Calculations on Mg$_2$Zn$_2$SeTe$_3$ (space group P$\bar{4}$m2) with DFT (r2SCAN) yield a volume of 29.4 Å³ per atom.
With DFT (r2SCAN), we obtain for CoPt3Ni4 (space group Imm2) (+2% biaxial strain in the (100) plane) a volume of 12.7 Å³ per atom.
Calculations on TiAl$_2$ (space group I4$_1$/amd) (+0.75% isotropic strain within the (001) plane) with PET-OMAD-S (machine-learned potential) yield a volume of 15.7 Å³ per atom. In experiments on unstrained TiAl2 (Cmmm), the volume is 16.09 Å³/atom (diffraction).
Calculations on Ta4W5 (space group I4/mmm) with EAM (force field) yield a volume of 16.7 Å³ per atom.